First-principles data

Compound & Symmetry & Theory & Volume [Å³/atom] & measured \\
\hline
Y6CoNi & Pmc21 & r²SCAN & 26.4 & - \\
orthorhombic Ni3Al & Pmmn & r²SCAN & 11.0 & - \\
cubic Ba6ZrS8 & Fm-3m & r2SCAN+rVV10 & 32.7 & - \\
tetragonal La2CoInBi & P4/mmm & r2SCAN+rVV10 & 27.1 & - \\
orthorhombic Sc2CuGa3 & Fmmm & r²SCAN & 17.0 & - \\
rhombohedral NpOCl & R-3m & r2SCAN+rVV10 & 21.1 & - \\
FeSn2 & C2/m & r²SCAN & 21.3 & FeSn2 (I4/mcm): volume = 18.92 Å³/atom (295 K, diffraction) \\
rhombohedral ThTcBr & R-3m & r2SCAN+rVV10 & 27.7 & - \\
monoclinic Na3PrTm2S6 & C2/m & r²SCAN & 22.9 & - \\
orthorhombic Hf3Fe & Immm & r²SCAN & 19.0 & - \\
orthorhombic Sc4SnBiN & Cmcm & r²SCAN & 20.7 & - \\
RbNaMo3O10 & Pnma & r²SCAN & 14.9 & - \\
triclinic Sm3CBr5 & P-1 & r2SCAN+rVV10 & 28.9 & - \\
monoclinic Ba6Ga3O & P2_1 & r²SCAN & 39.1 & - \\
CaY2GaN & P4/mmm & r²SCAN & 21.5 & - \\
monoclinic Y3Ag4Zn2 & C2/m & r²SCAN & 21.2 & - \\